We ran r2SCAN+rVV10 on MnHgSe2 (Cm) (+3% uniaxial strain along [001]) and found that its largest atomic spin magnetic moment is 4.294 Bohr magnetons. When SnGe2O6 (C222, no. 21) (at 4 gigapascals) is calculated with r²SCAN, the volume is 17.4 A^3/atom. When MnPdGe (P-62m) (no spin) is calculated with PBE, the volume is 14.3 A^3/atom. As measured, MnPdGe (P-62m) has a volume of 15.17 Å³/atom (diffraction). When Ga4TeSe3 (P3m1, no. 156) is calculated with PET-OMat-S+D3(BJ) (machine-learned potential), the volume is 25.8 A^3/atom. When an isolated sheet of Ga2SeS (under an in-plane biaxial strain of +1%) is calculated with CHGNet 0.3.0 (machine-learned potential), the wavenumber of the lowest-lying optical phonon at the Brillouin zone centre (negative if imaginary) is -54.49 cm^-1. We ran PBEsol on TiZr3Se8 (Pmm2, no. 25) (remark: doubtful: the gap is so narrow that the bands may be inverted) and found that its me* is 1.16 m₀. We ran PBEsol on AlGaSb2 (Cm, no. 8) and found that its me* is 0.06 m₀. When Mn4Na4PAs3 (P4mm, no. 99) is calculated with SevenNet-l3i5 (machine-learned potential) (remark: doubtful: it relaxed to a cell whose proportions differ from the given one's by over 8%), the wavenumber of the lowest-lying optical phonon at the Brillouin zone centre (negative if imaginary) is 31.23 cm^-1. We ran LAK on Al2CaGe2 (P-3m1, no. 164) and found that its volume is 22.0 A^3/atom. In experiments on it, the volume is 21.68 Å³/atom (293 K, diffraction). We ran LDA on ZnCoFeCr (F-43m, no. 216) (remark: doubtful: the cells may be in different spin or electronic states, so their differences needn't come from the stated change) and found that its volume is 11.0 A^3/atom. We ran PET-OMat-S (machine-learned potential) on alpha-CoSO4 and found that its wavenumber of the lowest-lying optical phonon at the Brillouin zone centre (negative if imaginary) is 120.8 cm^-1. We ran MACE-MPA-0 (machine-learned potential) on InAg (P-3m1, no. 164) and found that its volume is 21.8 A^3/atom.